calcium tantalum oxide CaTa4O11 (space group P6322) / r2SCAN+D3 / ε(0): 36.4 [lab value: static permittivity 30 (in the basal plane, LCR meter)]